Calculated properties

Compound; Symmetry; System; Method; Remark; Result; experiment
TiAgCuAl9; P4mm; tin substituting for aluminum (SnAl) (next to 8 Al, 2 Cu and 2 Ti), 1 in 36; AM05; doubtful: it includes the strain energy of another functional's geometry; substitution energy 1.05 eV; -
ordered In0.75Ga0.25As; Amm2; boron substituting for gallium (BGa), 1 in 4; HSE; -; "calculated widest gap near the Fermi level 0.451 eV; calculated gap between filled and empty levels 0.451 eV"; undoped In0.75Ga0.25As (alloy, F-43m): band gap = 0.57 eV (12 K, band-to-band photoluminescence peak)
V2CrGaO6; R3; neutral antisite vanadium on the chromium sublattice, 40-atom cell; GGA-PBEsol; doubtful: the moment doesn't fit the electron count, so bands are partly filled on this k-mesh; "density of states within about 0.4 eV of the Fermi level 0.532 states/eV per atom; spin polarisation near the Fermi level 67.41 %; net spin moment of the cell 3.198 μB; largest spin moment on one atom 2.146 μB"; -
Ru3PtGa4; R-3m; (10-10) surface, 6.1 Å film; HSE; -; work function 4.54 eV; -
(100) LaCuIn3 surface; I4mm; 9.0 Å film; GAM; doubtful: it includes the strain energy of another functional's geometry; surface energy 0.70 J/m²; -
TaW3S2Se6; Pm; neutral selenium vacancy (VSe) (site 3 of 6), 24-atom cell, from the pure elements; r2SCAN+rVV10; -; defect formation energy 2.74 eV; -
Pb3S2Se; C2/c; iodine substituting for selenium (ISe), 1 in 6; r²SCAN; -; "lattice constant a 7.469 Å; lattice constant b 12.89 Å; lattice constant c 7.454 Å; mean distance from the doped site to its 6 nearest neighbours 3.296 Å; change in volume per atom 1.675 %"; -
Pt5Al; C2/m; -; BEEF-vdW; -; density of states within about 0.4 eV of the Fermi level 0.784 states/eV per atom; -
In5Se8; I-4m2; lead substituting for indium (PbIn) (6-fold site), 1 in 10; r2SCAN+SOC; doubtful: the average over energy may be far from the value at the Fermi level itself, and can even change the other way; density of states within about 0.4 eV of the Fermi level 0.566 states/eV per atom; -
CrRh; P4/mmm; (110) surface, 9.2 Å film; r²SCAN; -; net moment 1.66 μB per atom; -
Pt2AgSe4; I41/amd; iridium substituting for platinum (IrPt), 1 in 8; r²SCAN; -; density of states within about 0.4 eV of the Fermi level 0.416 states/eV per atom; -
In5Ga2P7; P1; tin substituting for indium (SnIn) (site 3 of 5), 1 in 10; GGA-PBEsol; doubtful; substitution energy 1.04 eV; -